InS in C2/m was studied in r2SCAN+D3(BJ), where its density ρ equals 5.166 g/cm3, its average nearest-neighbor distance ⟨d_NN⟩ equals 2.546 Å, its unit-cell parameter a equals 11.56 Å, its lattice constant b equals 3.954 Å, its c equals 4.415 Å and its lattice parameter β (conventional cell) equals 110.7 degrees. Measurements on InS (Pnnm) find a density of 5.18 g/cm³.

Within GGA-PBEsol, NiPtCoAl in Pmm2, No. 25 is found to have a formation energy of -0.36 eV/atom.

Within GGA-PBE, strontium tin oxide in Imma, No. 74 is found to have a mean atomic volume of 13.8 Å^3/atom. Experiment gives SrSnO3 (Pnma) a volume of 13.07 Å³/atom (diffraction).

CoMnLi2As2 in P-4m2, No. 115 (-1.6% uniaxial strain along [100]) was studied in GGA-PBE (remark: doubtful), where its electronic density of states near the Fermi level (within about 0.2 eV) equals 0.618 states/eV per atom, its spin polarization P close to the Fermi level equals -5.71 %, its largest on-site spin moment equals 2.505 μB, its strain energy equals 1.097 meV/atom and its uniaxial stress (tension positive) equals -1.208 GPa.